DFT results

According to DFT-PBE, a Ge-for-Al substitution (next to 6 Al and 6 Ti) in Ti2W2AlC3 (space group P3m1) (25% Ge substitution) has a density of states within about 0.4 eV of the Fermi level of 0.327 states/eV per atom.

According to DFT-PBE, SnSi2Ge3 (space group P3m1) has a density of states within about 0.4 eV of the Fermi level of 0.067 states/eV per atom.

At the vdW-DF level, B substituting for O (4-fold site) in KNb4O5F (space group P4/mmm) (10% B) shows a density of states within about 0.4 eV of the Fermi level of 0.380 states/eV per atom.

At the DFT-PBE level, a Zn substitutional in nickel (space group I4/mmm) (6.25% Zn doping, +1.5% biaxial strain in the (001) plane) shows a density of states within about 0.4 eV of the Fermi level of 1.482 states/eV per atom, a spin polarisation near the Fermi level of -63.16 %, a net spin moment of the cell of 8.537 μB and a largest spin moment on one atom of 0.607 μB.

According to revPBE, a Cu-for-Co substitution in RuCoPtNi (space group P4mm) (25% Cu substitution) (remark: doubtful) has a density of states within about 0.4 eV of the Fermi level of 1.317 states/eV per atom, a net spin moment of the cell of 2.972 μB and a largest spin moment on one atom of 1.241 μB.

According to DFT (LDA), Ta2NbAl9 (space group C2/m) has a density of states within about 0.4 eV of the Fermi level of 0.164 states/eV per atom.

At the DFT-r2SCAN level, ThPd2Si2 (space group I4/mmm) shows a density of states within about 0.4 eV of the Fermi level of 0.444 states/eV per atom.

At the DFT-PBE level, NiAl5 (space group Cmmm) shows a density of states within about 0.4 eV of the Fermi level of 0.447 states/eV per atom.

At the r²SCAN+D3(BJ) level, a neutral Al vacancy defect in MgCuAl2 (space group Cmcm) (calculated in a cell of 32 atoms) shows a density of states within about 0.4 eV of the Fermi level of 0.288 states/eV per atom.

According to DFT-PBEsol, VSnH (space group P-6m2) has a density of states within about 0.4 eV of the Fermi level of 0.803 states/eV per atom.

According to PBE+D3(BJ), Ti2VS4Se2 (space group P3m1) has a density of states within about 0.4 eV of the Fermi level of 0.410 states/eV per atom, a spin polarisation near the Fermi level of 29.56 % and a largest spin moment on one atom of 0.905 μB.

At the DFT-PBEsol level, a neutral O vacancy defect (next to 1 Ru and 2 W) in WRuO4 (space group P-42_1m) (calculated in a cell of 24 atoms) shows a density of states within about 0.4 eV of the Fermi level of 0.284 states/eV per atom.

According to DFT (LDA), Sn substituting for Mn in MnVO4 (space group Cmmm) (1 in 4) has a density of states within about 0.4 eV of the Fermi level of 0.430 states/eV per atom, a spin polarisation near the Fermi level of -42.34 %, a net spin moment of the cell of 7.093 μB and a largest spin moment on one atom of 2.212 μB.

As measured, BaFe2Se3 (Pnma) has an ordered moment of 2.8 μB (orthorhombic Pnma, powder, for Fe, neutron scattering). According to DFT-PBE, BaFe2Se3 (space group Pnma) (remark: not the ground state) has a density of states within about 0.4 eV of the Fermi level of 0.624 states/eV per atom, a spin polarisation near the Fermi level of -2.21 % and a largest spin moment on one atom of 2.792 μB.

According to PBE+D3(BJ), SnReS3Se (space group P3m1) has a density of states within about 0.4 eV of the Fermi level of 0.453 states/eV per atom.

At the DFT-PBEsol level, a Sb-for-Si substitution in orthorhombic palladium monosilicide (1 out of 16) shows a density of states within about 0.4 eV of the Fermi level of 0.291 states/eV per atom.